Computed values

- TaBeGa (P6_3/mmc): r2SCAN E_form -0.20 eV per atom
- Ni5O8 (R-3m): the RPA on the spins' coupling (on r2SCAN+U's orbitals) single-anion-mediated magnetic coupling from the RPA -25.5 meV
- LaBi5O9 (Cm): HSE06 theoretical smallest direct band-gap energy E_g,dir 2.13 eV
- LiCuPO4 (I-4): HSE06 K_HSE06 69 GPa, G_HSE06 33 GPa, modulus of elasticity (HSE06) 85 GPa
- Y2PdSn (P2_1/m): r2SCAN+rVV10 volume 25.0 Å³ per atom
- orthorhombic distrontium silicide: r2SCAN E_form -0.46 eV per atom; vs expt.: formation enthalpy -119.1 kJ/mol (powder, 298 K, Knudsen effusion mass spectrometry and weight loss)
- MnTi2O5 (Cmcm): HSE06 net spin moment 0.00 μB/atom
- CsLaTe2 (R-3m): r2SCAN+rVV10 crystal density 5.10 g/cc, signed distance to the hull of all other phases (positive above) -110 meV per atom, cohesive energy E_c 4.26 eV per atom